DFT results

crystal, symmetry, case, theory, magnetic moment [μB per atom], experiment
Fe5Pt3Ni2, P4/mmm, at 2.5 GPa, GGA-PBEsol, 1.58, -
Pb2CaFeO4, Pmmm, -, GGA-PBEsol, 0.41, -
RePtSb, F-43m, -, DFT-LDA, 0.24, -
Na7Co3V2O12, C2, -, r2SCAN meta-GGA, 0.08, -
CoNi6Al, P4/mmm, -, GGA-PBE, 0.56, -
L12 Ni3Mn, -, +0.5% equibiaxial strain in (111), GGA-PBE, 1.15, "unstrained Ni3Mn (Cu3Au(L1_2) type, ordered, Pm-3m): saturation moment per atom 1.1 μB (extrapolated to 0 K, highest reported value)"
VNbO4, I-4m2, under uniaxial strain of -2.25% in the [001] direction, GGA-PBE, 0.31, -
FeCoNi, P3m1, under uniaxial strain of +3% in the [0001] direction, r2SCAN meta-GGA, 1.75, "unstrained Fe0.3333Co0.3333Ni0.3333 (alloy, Fm-3m): saturation moment per atom 1.7 μB (5 K, SQUID magnetometry)"
PtFeCo3Ni3, P4mm, -, GGA-PBEsol, 1.27, -
RhFe, Pm-3m, on the lattice of CoFe, AM05, 1.75, "unstrained RhFe (CsCl-type, Pm-3m): saturation moment per atom 1.85 μB (polycrystal, 52.0 at.% Rh; high-temperature ferromagnetic phase, extrapolated to 0 K, magnetization)"
Fe3GaO6, R3, -0.5% biaxial strain in the (0001) plane, GGA-PBEsol, 0.50, -
RuCoNi2Al4, R-3m, -0.8% equibiaxial strain in (0001), DFT-LDA, 0.00, -
Fe3AlB, Pm-3m, on the lattice of Ti3AlB, GGA-PBE, 1.39, -
triiron tetraoxide, Fd-3m, at 8 GPa, GGA-PBEsol, 0.57, "Fe3O4 (spinel, Fd-3m) at ambient pressure: saturation moment per atom 0.6 μB"
Co3GaN, Pm-3m, -, GGA-PBEsol, 0.47, -
MoVS4, P-6m2, +0.5% equibiaxial strain in (0001), LDA (VWN), 0.00, -